Simulation summary

alpha-O3Rh2 (+1.6% (0001) biaxial strain, out-of-plane dimension fixed) was studied in r2SCAN meta-GGA, where its computed band gap Eg equals 0.9 eV. When unstrained O3Rh2 (I, R-3c) is measured, the band gap is 1.4 eV.

Within HSE06 hybrid DFT, a sheet of MnNi2Cl6 is found to have a computed band gap Eg of 3.7 eV.

Within DFT-LDA, GaIn3P4 (Cm) (+1.5% isotropic strain within the (001) plane) (remark: doubtful: the gap is so narrow that the bands may be crossed or inverted) is found to have a computed band gap Eg of 0.1 eV. In experiments on In0.75Ga0.25P (P63mc), the band gap is 1.6 eV (nanostructure, 10 K, photoluminescence assigned to band-to-band emission).

Within AM05, CdI6PbRb2 (P4/mmm) is found to have a computed band gap Eg of 0.3 eV.

Within r2SCAN+rVV10, GaN is found to have a computed band gap Eg of 2.3 eV. Experiment gives it a band gap of 3.39 eV (2H, 300 K).

Within GGA-PBEsol, AsEuPZn2 (P3m1) is found to have a computed band gap Eg of 0.0 eV.

HfN5Ti4 (Immm) (under 4 GPa) was studied in RPBE, where its computed band gap Eg equals 0.0 eV.

Within B3LYP, Ba2O6TiZr (Fm-3m) (under 6 GPa) is found to have a computed band gap Eg of 4.3 eV. In experiments on Ba2O6TiZr (alloy, Pm-3m) at ambient pressure, the band gap is 3.3 eV (diffuse reflectance).